Task: estimate the r²SCAN result for gallium monoarsenide.
Answer: mass per unit volume 5.280 g/cc, mean nearest-neighbour distance 2.454 Å, unit cell dimension a 5.667 Å and mean interatomic distance between arsenic and its 4 nearest neighbouring atoms 2.454 Å
In the lab, GaAs (F-43m) shows a density of 5.3 g/cm³ (zincblende, 300 K) and a = 5.653 Å (cubic zinc blende, XRD peak at bulk reference position).

Task: estimate the PBEsol result for cubic perovskite MgAgF3 in Pm-3m (remark: doubtful).
Answer: directional harmonic mean hole mass ⟨1/m$_h$*⟩⁻¹ 2.916 m₀

Q: What does PBE give for NiPtFe$_2$ in P4/mmm (4 + 4 superlattice)?
A: The magnetic moment per atom is 1.65 μB/atom.

Q: What does PBE+D3(BJ) give for a sheet of Sb$_2$Se$_2$Te (two layers, parallel, Se over Se)?
A: The interlayer binding energy E$_b$ of the two sheets is 0.432 J/m^2.

Task: estimate the r²SCANh result for ordered Cd$_{0.5}$Zn$_{0.5}$O in P$\bar{4}$m2.
Answer: calculated band gap E$_g$ 1.17 eV

Task: estimate the PET-OMat-S (machine-learned potential) result for PdNiGeSi in Pm.
Answer: E$_f$ -0.42 eV/atom

Task: estimate the PBE+D3(BJ) result for a sheet of PtSSe (two layers, turned 180°, Se over S).
Answer: unit cell dimension a 3.619 Å, mean nearest-neighbour distance 2.442 Å, thickness t measured between outermost atomic centres 8.695 Å and center-to-center interlayer distance 6.122 Å

Task: estimate the optB86b-vdW result for Hf2Zr2CN3 in C2/m (2 + 2 superlattice).
Answer: mean density of states in a window of roughly ±0.4 eV centred on E$_F$ 0.282 states/eV per atom

Task: estimate the PBE+D3(BJ) result for a sheet of ordered GaSe$_{0.5}$S$_{0.5}$ (two layers, turned 180°, S over Ga).
Answer: calculated band gap E$_g$ 1.75 eV

Task: estimate the HSEsol result for a sheet of ordered In$_{0.5}$Ga$_{0.5}$Te (two layers, turned 180°, Te over In) (remark: doubtful).
Answer: ionisation energy 5.52 eV

Q: What does MACE-MPA-0 (machine-learned potential) give for ordered Mg$_{0.5}$Cd$_{0.5}$O in P$\bar{4}$m2?
A: The Hill shear modulus is 30.26 GPa, the Hill-averaged Young's modulus is 82.18 GPa, the elastic constant C$_{11}$ is 152.3 GPa, the elastic constant C$_{12}$ is 48.00 GPa, the elastic constant C$_{13}$ is 86.17 GPa and the elastic constant C$_{33}$ is 121.6 GPa.

Task: estimate the PET-OMat-S (machine-learned potential) result for Mg$_3$Zn$_3$SSe$_5$ in Cm (1 + 1 superlattice).
Answer: θ$_D$^el 264.1 K